DFT results

Formula  Symmetry  System  Theory  Volume [Å3/atom]  lab value
C22H12S4  P-1  at 2 GPa  r2SCAN+rVV10  10  C22H12S4 (P-1) at ambient pressure: volume = 10.92 Å³/atom (93 K, diffraction)